Simulation summary

Calculations on AlB3N2P2 (Imm2) with DFT-r2SCAN yield a volume of 13.8 Å³ per atom.
Calculations on Ga4PAs2Sb (P-42m, tetragonal) with DFT-r2SCAN yield a hole mass (harmonic mean over directions) of 0.109 m_e, a shear modulus (Hill average) of 45.34 GPa, a Young's modulus (Hill average) of 111.7 GPa, an elastic constant C11 of 112.8 GPa, an elastic constant C12 of 47.81 GPa and an elastic constant C13 of 47.88 GPa.
Calculations on LiNa2AgO2 (C2/c, monoclinic) with DFT-PBE yield a formation energy of -1.03 eV per atom.
With rev-vdW-DF2, we obtain for WMoSe2Te2 (Cm, monoclinic) a mean spacing of the layers of 6.862 Å.
Calculations on L10 NiPt (P4/mmm, tetragonal) with DFT-PBE yield a density of 15.72 g/cm³, a mean distance to the nearest neighbour of 2.643 Å, a mean distance from Ni to its 12 nearest neighbours of 2.668 Å and a mean distance from Pt to its 12 nearest neighbours of 2.668 Å.
With PET-OMat-S (machine-learned potential), we obtain for Cu_Hg in HgZn3S4 (P-4m2, tetragonal) (under +1.2% of biaxial strain in the (001) plane (on the ordered crystal's own axes), 1 in 4) a substitution energy of -0.07 eV.
With DFT (LDA), we obtain for a 2D form of WMoO6 (Pm, monoclinic) (1 layer) a computed band gap of 1.16 eV.
Calculations on Ag_Ni (next to 4 Fe, 4 Mn and 4 Ni) in Mn2Fe3Ni7 (Fmmm, orthorhombic) (14.3% Ag) with DFT-PBEsol yield a density of states within about 0.4 eV of the Fermi level of 0.964 states/eV per atom, a spin polarisation near the Fermi level of -26.76 %, a net spin moment of the cell of 18.24 μB and a largest spin moment on one atom of 3.013 μB.
Calculations on LiGaAsI (R3m) with DFT-PBE yield a lattice constant a of 4.148 Å, a lattice constant c of 22.48 Å, a density of 4.141 g/cm³, a mean distance to the nearest neighbour of 2.579 Å and a shortest distance between two atoms of 2.499 Å.
Calculations on the (11-20) surface of Pb2SSe (R-3m) (8.5 Å film) with DFT-r2SCAN yield a computed band gap of 1.46 eV. In the lab, bulk PbS0.5Se0.5 (alloy, Fm-3m) shows a band gap of 0.33 eV (300 K).
Calculations on F_i (q = 0) in Ca3PbF8 (P4/mmm, tetragonal) (24-atom cell) with DFT-PBE (remark: doubtful) yield a net spin moment of the cell of 1 μB.
Calculations on the (10-10) surface of WTiC2 (R-3m) (5.3 Å film) with DFT-PBEsol yield a work function of 4.26 eV.